Calculated properties

Ru<sub>5</sub>Rh<sub>2</sub>Al<sub>7</sub> (space group P2/m, monoclinic), Co-for-Rh substitution (CoRh), sublattice concentration 1/4 by r2SCAN -> unit-cell parameter a 6.650 Å, lattice constant b 2.969 Å, lattice parameter c 9.394 Å, mean dopant-site bond length (CN = 8) 2.553 Å, ΔV<sub>atom</sub>/V<sub>atom</sub> -0.836 %
ordered In<sub>0.25</sub>Al<sub>0.75</sub>P<sub>0.5</sub>Sb<sub>0.5</sub> (space group C2, monoclinic) by MS2 -> electron band mass 0.38 mₑ
Pb3Sn2Se5, (010) film, about 9 Å thick ({100} on the underlying cubic axes), with Ge for the outermost Sn by LDA -> valence band maximum below the vacuum level 4.60 eV
Al<sub>4</sub>NAs<sub>3</sub> (space group C2, monoclinic), neutral As monovacancy (VAs) (site 1 of 2), 48 atoms per supercell, pure elements as reference by HSE06 (remark: doubtful: it includes the strain energy of another functional's geometry) -> formation energy 1.88 eV
La<sub>6</sub>ZnIn(100) slab (space group I4/mmm, tetragonal), 10.6 Å thin film by PBEsol -> WF 3.03 eV
ordered MoS<sub>1.5</sub>Te<sub>0.5</sub> (space group Pmc2<sub>1</sub>, orthorhombic) by TASK -> electron band mass 0.67 mₑ
ordered CdS<sub>0.4</sub>Se<sub>0.6</sub> (space group Cm, monoclinic), neutral Se monovacancy (VSe) (site 2 of 3), periodic cell with 30 atoms by r2SCAN+rVV10 -> calculated largest energy gap near the Fermi level 1.337 eV, calculated HOMO-LUMO energy gap ΔE<sub>HL</sub> 1.337 eV
FePt<sub>2</sub>Ni<sub>2</sub> (space group R3m, rhombohedral) by PBEsol+DMFT -> calculated energy gap 0.00 eV
ScCo<sub>2</sub>(10-10) slab (space group P6<sub>3</sub>/mmc, hexagonal), 4.1 Å thin film by HSE03 -> calculated energy gap 0.00 eV; vs experiment: bulk ScCo2 (MgCu2 type, Fd-3m): band gap 0 eV (a metal, no gap)
Sr2Pd4P3Sb (space group P-4m2) by r2SCAN -> unit-cell parameter a 4.345 Å, lattice parameter c 10.27 Å
Yb2CN2O2 (space group P-3m1) by r2SCAN+SOC -> DOS within ~0.4 eV of E<sub>F</sub> 2.498 states/eV per atom
Fe<sub>6</sub>SiGe<sub>2</sub> (space group P31m, trigonal), neutral Fe monovacancy (VFe) (4-fold site), periodic cell with 27 atoms by HSE06 -> DOS within ~0.4 eV of E<sub>F</sub> 0.352 states/eV per atom, spin polarisation near the Fermi level -15.44 %, M<sub>tot</sub> per cell 43.02 Bohr magnetons, maximum local spin moment 3.001 Bohr magnetons
NbMoCN (space group P-6m2), neutral Nb-on-Mo antisite, 32-atom cell by r2SCAN -> DOS within ~0.4 eV of E<sub>F</sub> 0.376 states/eV per atom
Sc<sub>5</sub>Pd<sub>4</sub>Si<sub>6</sub> (space group Immm, orthorhombic), Ag-for-Pd substitution (AgPd), 8.33% Ag-doped by r2SCAN -> DOS within ~0.4 eV of E<sub>F</sub> 0.295 states/eV per atom
BiSbSe<sub>2</sub>Te (space group R3m, rhombohedral), two-dimensional (2D) nanosheet, 1-layer-thick film by HSE06@PBE -> calculated energy gap 1.35 eV; vs experiment: bulk BiSbSe2Te (alloy, R-3m): band gap 0.16 eV (300 K, onset of infrared transmittance)
TiMo<sub>2</sub>Ga<sub>2</sub>(100) slab (space group P4/mbm, tetragonal), 16.7 Å thin film by r2SCAN+SOC -> WF 4.29 eV